Ni1 Se1 Te1 (space group P3m1, No. 156) | DFT-r2SCAN | electronic density of states near the Fermi level (within about 0.2 eV): 0.440 states/eV per atom | mean Fermi velocity ⟨v<sub>F</sub>⟩: 5.183 10⁵ m/s | Drude ħω_p (rms average over x, y and z): 4.350 eV | ab-plane unscreened plasma frequency: 4.397 eV | Drude plasma frequency for light polarized along c: 4.253 eV | orientation-averaged ρλ product: 16.88 10⁻¹⁶ Ω m²
Si4 W3 (space group I4/mmm, No. 139), +3.38% shear strain between [110] and [001] | rSCAN | electronic density of states near the Fermi level (within about 0.2 eV): 0.179 states/eV per atom
S6 Sn1 Ta1 V1 (space group P3m1, No. 156) | r2SCAN+rVV10 | electronic density of states near the Fermi level (within about 0.2 eV): 0.357 states/eV per atom | spin polarization near the Fermi level: 47.35 % | maximum local spin moment: 1.281 μ_B
As1 Pd5 Tl1 (space group P4/mmm, No. 123) | SCAN | electronic density of states near the Fermi level (within about 0.2 eV): 0.146 states/eV per atom
Pt2Cu3 (space group R-3m), -2.4% biaxial strain in the (0001) plane | DFT-HSE06 | electronic density of states near the Fermi level (within about 0.2 eV): 0.263 states/eV per atom | energy relative to the unstrained structure: 22.91 meV per atom | mean in-plane stress (negative in compression): -12.19 GPa
LaPtSi2 (space group R-3m) | PBEsol+SOC | electronic density of states near the Fermi level (within about 0.2 eV): 0.397 states/eV per atom | mean Fermi velocity ⟨v<sub>F</sub>⟩: 5.408 10⁵ m/s
Pd5 Ta1 (space group Cmmm, No. 65), +2.4% biaxial strain in the (010) plane, other dimensions held | GAM | electronic density of states near the Fermi level (within about 0.2 eV): 0.580 states/eV per atom | energy relative to the unstrained structure: 18.02 meV per atom | mean in-plane stress (negative in compression): 7.328 GPa
Al3 La1 Pd2 (space group P6/mmm, No. 191) | DFT-PBEsol | electronic density of states near the Fermi level (within about 0.2 eV): 0.476 states/eV per atom | Voigt–Reuss–Hill shear modulus: 57.81 GPa | E<sub>Hill</sub>: 148.6 GPa | c<sub>11</sub>: 180.5 GPa | c<sub>12</sub>: 68.29 GPa | c<sub>13</sub>: 82.97 GPa
Ag1 Cu1 Hf1 (space group I4mm, No. 107), on the lattice of HfAuAg | DFT-HSE06 | electronic density of states near the Fermi level (within about 0.2 eV): 0.321 states/eV per atom | mean Fermi velocity ⟨v<sub>F</sub>⟩: 2.068 10⁵ m/s
Ba1 Ga2 Sr1 (space group P4/mmm, No. 123) | rSCAN | electronic density of states near the Fermi level (within about 0.2 eV): 0.557 states/eV per atom | mean Fermi velocity ⟨v<sub>F</sub>⟩: 5.890 10⁵ m/s
Ag1 Ir7 (space group P4/mmm, No. 123), -1% biaxial strain in the (110) plane | rSCAN | electronic density of states near the Fermi level (within about 0.2 eV): 0.850 states/eV per atom
Mn5 Sb1 Te2 (space group I4/mmm, No. 139) | SOGGA | electronic density of states near the Fermi level (within about 0.2 eV): 0.602 states/eV per atom | spin polarization near the Fermi level: -16.85 % | maximum local spin moment: 2.362 μ_B
white tin (Sn), +2.4% biaxial strain in the (100) plane | r2SCAN+D3(BJ)-ATM | electronic density of states near the Fermi level (within about 0.2 eV): 0.440 states/eV per atom | mean Fermi velocity ⟨v<sub>F</sub>⟩: 13.31 10⁵ m/s | Drude ħω_p (rms average over x, y and z): 9.044 eV | orientation-averaged ρλ product: 8.727 10⁻¹⁶ Ω m² | energy relative to the unstrained structure: 5.259 meV per atom | mean in-plane stress (negative in compression): 1.161 GPa
Co1 Ni3 Pd2 (space group P3m1, No. 156), on the lattice of CoNi3Cu2 | LAK | electronic density of states near the Fermi level (within about 0.2 eV): 0.773 states/eV per atom | spin polarization near the Fermi level: -61.30 % | maximum local spin moment: 1.922 μ_B
Ga2 N1 Sb1 (space group Pmc2<sub>1</sub>, No. 26), at 4 GPa | HSEsol+SOC | electronic density of states near the Fermi level (within about 0.2 eV): 0.117 states/eV per atom
La3 P2 Se1 (space group Immm, No. 71) | DFT-r2SCAN | electronic density of states near the Fermi level (within about 0.2 eV): 0.298 states/eV per atom
AgCuZn2 (space group I-4m2) | DFT-r2SCAN | electronic density of states near the Fermi level (within about 0.2 eV): 0.222 states/eV per atom | mean Fermi velocity ⟨v<sub>F</sub>⟩: 12.74 10⁵ m/s | Drude ħω_p (rms average over x, y and z): 8.690 eV | ab-plane unscreened plasma frequency: 9.422 eV | orientation-averaged ρλ product: 8.928 10⁻¹⁶ Ω m² | resistivity–mean free path product in the basal plane: 7.829 10⁻¹⁶ Ω m²
Ga1 Zr3 (space group Pm-3m, No. 221), on the lattice of Zr3Sn | MS2 | electronic density of states near the Fermi level (within about 0.2 eV): 0.806 states/eV per atom | mean Fermi velocity ⟨v<sub>F</sub>⟩: 3.249 10⁵ m/s
Ag2 Co3 Sn1 (space group C2/m, No. 12) | BEEF-vdW | electronic density of states near the Fermi level (within about 0.2 eV): 0.870 states/eV per atom | spin polarization near the Fermi level: -60.75 % | maximum local spin moment: 1.849 μ_B
Al1 Ge1 Sc1 (space group Cmcm, No. 63) | DFT-r2SCAN | electronic density of states near the Fermi level (within about 0.2 eV): 0.287 states/eV per atom | Drude ħω_p (rms average over x, y and z): 4.056 eV | orientation-averaged ρλ product: 19.58 10⁻¹⁶ Ω m²
Mg3Y4Al (space group P4/mmm) | WC | electronic density of states near the Fermi level (within about 0.2 eV): 1.005 states/eV per atom
BaLiSi (space group P63/mmc) | DFT-r2SCAN | electronic density of states near the Fermi level (within about 0.2 eV): 1.468 states/eV per atom | Drude ħω_p (rms average over x, y and z): 2.804 eV | ab-plane unscreened plasma frequency: 2.980 eV | Drude plasma frequency for light polarized along c: 2.412 eV | orientation-averaged ρλ product: 15.13 10⁻¹⁶ Ω m² | resistivity–mean free path product in the basal plane: 13.45 10⁻¹⁶ Ω m²
Pb1 Sc1 (space group Cmcm, No. 63) | LDA (VWN) | electronic density of states near the Fermi level (within about 0.2 eV): 0.669 states/eV per atom | mean Fermi velocity ⟨v<sub>F</sub>⟩: 4.094 10⁵ m/s
La4 O1 (space group Pm-3m, No. 221), -1.6% biaxial strain in the (110) plane | TM | electronic density of states near the Fermi level (within about 0.2 eV): 1.071 states/eV per atom | energy relative to the unstrained structure: 5.439 meV per atom | mean in-plane stress (negative in compression): -1.814 GPa
As1 Cu3 Se4 (space group P-43m, No. 215), at 0.5 GPa | DFT-PBEsol | electronic density of states near the Fermi level (within about 0.2 eV): 0.403 states/eV per atom
Al1 Cu2 Mo1 (space group P2/m, No. 10), on the lattice of TiCu2Al | DFT-PBEsol | electronic density of states near the Fermi level (within about 0.2 eV): 0.504 states/eV per atom | Drude ħω_p (rms average over x, y and z): 4.548 eV | orientation-averaged ρλ product: 12.16 10⁻¹⁶ Ω m²
Al1 Ga1 Lu6 N2 (space group Fm-3m, No. 225) | DFT-PBEsol | electronic density of states near the Fermi level (within about 0.2 eV): 0.358 states/eV per atom | Voigt–Reuss–Hill shear modulus: 80.65 GPa | E<sub>Hill</sub>: 193.3 GPa | c<sub>11</sub>: 233.1 GPa | c<sub>12</sub>: 43.61 GPa | c<sub>44</sub>: 72.41 GPa
C1 Hf1 Sb1 Ta1 (space group P6<sub>3</sub>mc, No. 186), on the lattice of HfZrCSb | DFT-r2SCAN | electronic density of states near the Fermi level (within about 0.2 eV): 0.385 states/eV per atom
Al3 Co1 Ga2 Nb3 (space group P-62m, No. 189) | DFT-PBEsol | electronic density of states near the Fermi level (within about 0.2 eV): 0.934 states/eV per atom | spin polarization near the Fermi level: -7.97 % | Voigt–Reuss–Hill shear modulus: 72.99 GPa | E<sub>Hill</sub>: 189.6 GPa | c<sub>11</sub>: 228.1 GPa | c<sub>12</sub>: 115.3 GPa
Ni1 Ti2 (space group I4/mmm, No. 139), +2.4% biaxial strain in the (001) plane | r2SCAN+rVV10 | electronic density of states near the Fermi level (within about 0.2 eV): 0.682 states/eV per atom | mean Fermi velocity ⟨v<sub>F</sub>⟩: 3.805 10⁵ m/s | energy relative to the unstrained structure: 10.73 meV per atom | mean in-plane stress (negative in compression): 5.104 GPa
L12 Mn3Ge (space group Pm-3m) | r2SCAN+SOC | electronic density of states near the Fermi level (within about 0.2 eV): 0.613 states/eV per atom | maximum local spin moment: 3.192 μ_B | maximum absolute site-resolved orbital moment m<sub>orb</sub>: 0.003 μ_B; vs lab value: ordered moment 0.87 μB (powder, for Mn, saturation magnetisation per Mn)
Ti3Pd (space group Pm-3n) | r2SCAN+SOC (remark: doubtful: the average over energy may be far from the value at the Fermi level itself, and can even change the other way) | electronic density of states near the Fermi level (within about 0.2 eV): 1.270 states/eV per atom